At the r2SCAN+rVV10 level, C$_{20}$H$_{16}$F$_{2}$Ge in Cc, monoclinic shows an energy above the ground-state hull of 251 meV per atom, a cohesive energy of 5.11 eV per atom and a density of 1.52 g/cm3.
At the hybrid DFT (HSE06) level, FrRa$_{2}$Ni$_{2}$F$_{9}$ in R3m, rhombohedral shows a largest sphere-integrated Ni moment magnitude of 1.75 μB.
At the r2SCAN+U level, Be$_{3}$Mn$_{4}$Si$_{3}$O$_{12}$Te in P-43n, cubic shows a theoretical smallest direct band-gap energy E$_{g}$,dir of 3.74 eV and a theoretical band gap including spin-orbit coupling of 3.62 eV.
According to DFT (r2SCAN), BaIrAl2 in R3m has a mean Ba Bader volume of 31.4 Å3, a mean Ir Bader volume of 43.8 Å3 and a mean Al Bader volume of 12.4 Å3.
According to DFT (r2SCAN), CaAgSF in P4/nmm, tetragonal has an EFG V$_{zz}$ (S) of 4.86 ×10²¹ V/m², an EFG asymmetry parameter η at the S site of 0.00, a S quadrupolar coupling magnitude of 8.15 MHz, a maximum sulfur nuclear quadrupole resonance (NQR) frequency of 4.08 MHz, an EFG V$_{zz}$ (F) of 0.27 ×10²¹ V/m² and an EFG asymmetry parameter η at the F site of 0.00.
At the DFT (r2SCAN) level, La$_{3}$YAg$_{2}$ in Pmc2$_{1}$, orthorhombic shows a real dielectric function ε$_{1}$(633 nm) of -7.7 and an imaginary permittivity ε″ at 633 nm of 20.
At the DFT (r2SCAN) level, Pt$_{3}$In$_{2}$Ge in Cmcm, orthorhombic shows an average Pt Bader charge of -0.80 e, an average In Bader charge of 0.88 e and an average Ge Bader charge of 0.65 e.
At the r2SCAN+rVV10 level, Rb2PdI2Cl2 in Pmm2 shows a mean Rb Bader volume of 28.0 Å3, a mean Pd Bader volume of 24.3 Å3, a mean I Bader volume of 47.6 Å3 and a mean Cl Bader volume of 32.7 Å3.
At the r2SCAN with spin–orbit coupling level, CsBiO$_{3}$ in R-3, rhombohedral shows a hole-band spin splitting of 0.00 meV, a linear spin-splitting coefficient for holes of 0.00 eV Å, a conduction-band spin splitting of 0.00 meV and a spin-splitting coefficient α for conduction electrons of 0.00 eV Å.
At the r2SCAN shifted to the HSE06 gap level, SrBi$_{6}$V$_{4}$O$_{20}$ in P-1, triclinic shows a photon energy at which the direct absorption coefficient reaches 1 μm⁻¹ of 4.14 eV, a theoretical energy difference ΔE (absorption onset minus band gap) of 0.11 eV, a photon energy at which the direct absorption coefficient reaches 10 μm⁻¹ of 4.37 eV, an optical absorption coefficient for vertical transitions at a wavelength of 589 nm of 0.00 per μm and a η$_{max}$ of an ideal 0.5 μm thick solar cell (direct transitions only) of 0.0 %.
At the r2SCAN+rVV10 shifted to the HSE06 gap level, C10H18N2O6Zn2 in P21/c shows a photon energy at which the direct absorption coefficient reaches 1 μm⁻¹ of 6.46 eV, a theoretical energy difference ΔE (absorption onset minus band gap) of 0.06 eV, a photon energy at which the direct absorption coefficient reaches 10 μm⁻¹ of 6.72 eV, an optical absorption coefficient for vertical transitions at a wavelength of 589 nm of 0.00 per μm and a η$_{max}$ of an ideal 0.5 μm thick solar cell (direct transitions only) of 0.0 %.
According to DFT (r2SCAN), Sr$_{2}$GaGe in Amm2, orthorhombic has a C11 of 87.6 GPa, a C12 of 19.9 GPa, a C13 of 18.4 GPa, a C22 of 75.3 GPa, a C23 of 20.4 GPa and a C33 of 66.3 GPa.
At the DFT (r2SCAN) level, cubic Laves phase LuAl2 in Fd-3m shows a reflectivity for light of wavelength 450 nm of 64 %, a reflectivity for light of wavelength 550 nm of 67 %, a reflectivity for light of wavelength 633 nm of 64 % and a reflectivity for light of wavelength 650 nm of 63 %.
According to r2SCAN+rVV10 shifted to the HSE06 gap, Rb$_{2}$KLiTe$_{2}$ in Ibam, orthorhombic has a long-wavelength refractive index of 2.02, an ε$_{∞}$ of 4.07, a refractive index n (λ = 589 nm) of 2.15, an optical birefringence (λ → ∞) of 0.020, a birefringence Δn at 589 nm of 0.033 and an Abbe number V$_{d}$ of 9.3.
At the r2SCAN+rVV10 level, Sr$_{3}$GeSe$_{4}$ in Pmm2, orthorhombic shows a pressure derivative of the band gap of -20.9 meV/GPa, a theoretical band gap volume deformation potential of 0.95 eV, a theoretical dE_g^dir/d ln V of 1.11 eV and a hydrostatic bulk modulus of 45.6 GPa.
At the DFT (r2SCAN) level, LiTlCuF$_{6}$ in P-31c, trigonal shows a formation energy of -2.21 eV per atom.
According to DFT (r2SCAN), Cr$_{2}$Ir$_{3}$B$_{5}$ in Imm2, orthorhombic has a ħω_p of 2.37 eV, an RMS Fermi velocity of 2.63 ×10⁵ m/s, a ρλ of 24.8 ×10⁻¹⁶ Ω m², a lowest plasma frequency ω$_{p}$ of 1.87 eV, a maximum plasma energy ħω_p of 2.90 eV and a resistivity–mean free path product along the best axis of 16.9 ×10⁻¹⁶ Ω m².
At the r2SCAN+rVV10 level, K$_{3}$Y$_{3}$MnS$_{8}$ in R-3m, rhombohedral shows a minimum Mn–S interatomic distance of 2.45 Å, a minimum Y–S interatomic distance of 2.71 Å and a minimum K–S interatomic distance of 3.13 Å.
At the r2SCAN+rVV10 level, Mg$_{3}$CdTe$_{4}$ in P-43m, cubic shows a mean Mg Bader volume of 7.6 Å3, a mean Cd Bader volume of 24.5 Å3 and a mean Te Bader volume of 55.5 Å3.
According to DFT (r2SCAN), CaLaCuAl$_{7}$ in P4mm, tetragonal has a mean Ca Bader volume of 14.4 Å3, a mean La Bader volume of 23.6 Å3, a mean Cu Bader volume of 28.0 Å3 and a mean Al Bader volume of 19.2 Å3.
According to DFT (r2SCAN), the 119Sn Mössbauer spectrum of LaIn2Sn in P4/mmm has a δ$_{IS}$ (Sn, rel. to CaSnO$_{3}$ or SnO$_{2}$) of 2.37 mm/s, a quadrupole splitting ΔE$_{Q}$ of Sn of -1.78 mm/s, an EFG V$_{zz}$ (Sn) of 21.4 ×10²¹ V/m² and an EFG asymmetry parameter η at the Sn site of 0.00.
At the DFT (r2SCAN) level, MnNi$_{4}$In in F-43m, cubic shows an EFG V$_{zz}$ (Mn) of 0.00 ×10²¹ V/m², an EFG V$_{zz}$ (Ni) of -2.85 ×10²¹ V/m², an EFG asymmetry parameter η at the Ni site of 0.00, a Ni quadrupolar coupling magnitude of 11.2 MHz, a maximum nickel nuclear quadrupole resonance (NQR) frequency of 5.58 MHz and an EFG V$_{zz}$ (In) of 0.00 ×10²¹ V/m².
According to DFT (r2SCAN), Na$_{2}$Mg$_{2}$O$_{3}$ in P2$_{1}$/c, monoclinic has a formation energy of -2.23 eV per atom.
At the DFT (r2SCAN) level, Ba$_{3}$Rh$_{4}$Si$_{16}$ in I4/mmm, tetragonal shows a ħω_p of 3.45 eV, an RMS Fermi velocity of 4.41 ×10⁵ m/s, a ρλ of 19.9 ×10⁻¹⁶ Ω m², a lowest plasma frequency ω$_{p}$ of 2.48 eV, a maximum plasma energy ħω_p of 3.84 eV and a resistivity–mean free path product along the best axis of 16.5 ×10⁻¹⁶ Ω m².
According to DFT (r2SCAN), CrSnS$_{2}$ in C2/m, monoclinic has a volume per atom of 20.9 Å³/atom.
According to DFT (r2SCAN), NbMo2Si6 in C222 has an unscreened free-electron (Drude) plasma energy of 2.66 eV, a minimum principal-axis bare plasma energy ħω_p,min of 2.05 eV, a lowest-energy plasmon of 21.44 eV, a solar absorptance at zero transmittance of 51 %, a visible light transmittance of a 10 nm film of 16 % and a spectral width of the indefinite-permittivity range of 0.14 eV.
According to DFT (r2SCAN), Cu2C5NH4SCl in Pc has a minimum H–C interatomic distance of 1.08 Å, a minimum N–C interatomic distance of 1.34 Å, a shortest C–C distance of 1.38 Å, a minimum C–S interatomic distance of 1.77 Å, a minimum N–Cu interatomic distance of 1.98 Å and a minimum Cu–S interatomic distance of 2.18 Å.
At the DFT (r2SCAN) level, Mg$_{4}$IrAg$_{3}$ in P4/mmm, tetragonal shows a formation energy of -0.26 eV per atom.
At the r2SCAN shifted to the HSE06 gap level, EuBiO$_{2}$I in P2$_{1}$/m, monoclinic shows a principal index of refraction at λ = 589 nm with vibration direction 16° from c of 2.26, an index of refraction at 589 nm along a principal axis tilted 30° from a of 2.24 and a RI at 589 nm (along b) of 2.36.
According to DFT (r2SCAN), Y$_{2}$Ag$_{3}$ScS$_{6}$ in C2/m, monoclinic has an average Ag Bader charge of 0.46 e, an average Y Bader charge of 2.03 e, an average Sc Bader charge of 1.89 e and an average S Bader charge of -1.22 e.
At the r2SCAN+rVV10 level, C$_{2}$HCuN$_{4}$O$_{2}$ in P2$_{1}$2$_{1}$2$_{1}$, orthorhombic shows a volume per atom of 11.5 Å³/atom. In the lab, it shows a volume of 12.08 Å³/atom (296 K, diffraction).
At the DFT (r2SCAN) level, Y(SeO$_{3}$)F in P2$_{1}$/c, monoclinic shows a per-atom electron population of the occupied Y(4d) states of 1.1, a centroid of the occupied Y 4d PDOS (E$_{VBM}$ = 0) of -3.51 eV, a per-atom electron population of the occupied Se(4p) states of 2.1, a centroid of the occupied Se 4p PDOS (E$_{VBM}$ = 0) of -4.67 eV, a per-atom electron population of the occupied O(2p) states of 4.9 and a centroid of the occupied O 2p PDOS (E$_{VBM}$ = 0) of -2.55 eV.